compound & space group & system & method & volume [Å³ per atom] & lab value \\
\hline
AgLuSe$_{2}$ & #19 & -1.2% uniaxial strain along [100] & r2SCAN & 23.8 & - \\
TiGeSi & #22 & -1% uniaxial strain along [001] & PBE & 15.1 & - \\
Fe$_{2}$Sr$_{3}$O$_{5}$Br$_{2}$ & #139 & +1.5% uniaxial strain along [001] & PBE+D3(BJ) & 16.6 & unstrained Fe2Sr3O5Br2 (I4/mmm): volume 16.56 Å³/atom (diffraction) \\
TiSnS$_{2}$Se$_{2}$ & #156 & -0.5% biaxial strain in the (0001) plane & LDA & 20.9 & - \\
TiHfSiGe & #25 & at 8 GPa & PBE & 15.9 & - \\
LuLaCO & #160 & - & MACE-MPA-0 (machine-learned potential) & 16.4 & - \\
LiCoNbO4 & P4322 & - & PET-OMat-S (machine-learned potential) & 11.4 & - \\
ZnMg$_{5}$O$_{6}$ & #12 & - & rigid-ion Morse (force field) & 9.4 & - \\
CuCoNb & #74 & -1.2% uniaxial strain along [001] & SevenNet-0 (machine-learned potential) & 13.1 & - \\
GaCsOTe & #25 & - & MACE-MPA-0 (machine-learned potential) & 30.7 & - \\
MnNaO$_{2}$ & #2 & - & PBEsol & 10.7 & MnNaO2 (C2/m): volume 10.70 Å³/atom (diffraction) \\
Ti$_{4}$CaO$_{8}$ & #166 & - & PBE & 13.3 & - \\